GFN1-xTB (tight binding) run on MgTi2O4 (space group Fd-3m), -2.4% biaxial strain in the (111) plane finished: volume = 9 Å³/atom
N12 run on tetragonal NiBiNO (space group P4/nmm), under 3 GPa pressure finished: volume = 13 Å³/atom
DFT (PBEsol) run on monoclinic Zn3AsCl2Br (space group Pm) finished: volume = 26 Å³/atom
r2SCAN+D3(BJ) run on trigonal ZrS2O6 (space group P-3m1) finished: volume = 15 Å³/atom
r2SCAN meta-GGA run on orthorhombic H4Hg2N2BrCl (space group Pmm2) finished: volume = 16 Å³/atom
DFT-LDA run on tetragonal gallium(II) selenide (space group I4/mmm) finished: volume = 19 Å³/atom [measured: GaSe (P63/mmc): volume 24.24 Å³/atom (diffraction)]
PET-OMat-S (machine-learned potential) run on Mn6GaGe (space group P4/mmm), -2% biaxial strain in the (100) plane finished: volume = 12 Å³/atom
MACE-MPA-0 (machine-learned potential) run on hexagonal Mg6MnAs2 (space group P-62m), P-62m site ordering, fraction of unlike pairs = 50% finished: volume = 20 Å³/atom
r2SCAN+D3(BJ) run on orthorhombic gallium(III) oxide (space group Pnma) finished: volume = 11 Å³/atom [measured: Ga2O3 (C2/m): volume 10.44 Å³/atom (273 K, diffraction)]
r2SCAN meta-GGA run on K2Li4SbAs (space group Pmm2), +1.5% biaxial strain in the (001) plane finished: volume = 26 Å³/atom
EAM (force field) run on Cu4Al (space group P213), -2% biaxial strain in the (110) plane finished: volume = 13 Å³/atom
DFT (PBEsol) run on tetragonal Sc5Rh4Pd (space group P4/mmm) finished: volume = 16 Å³/atom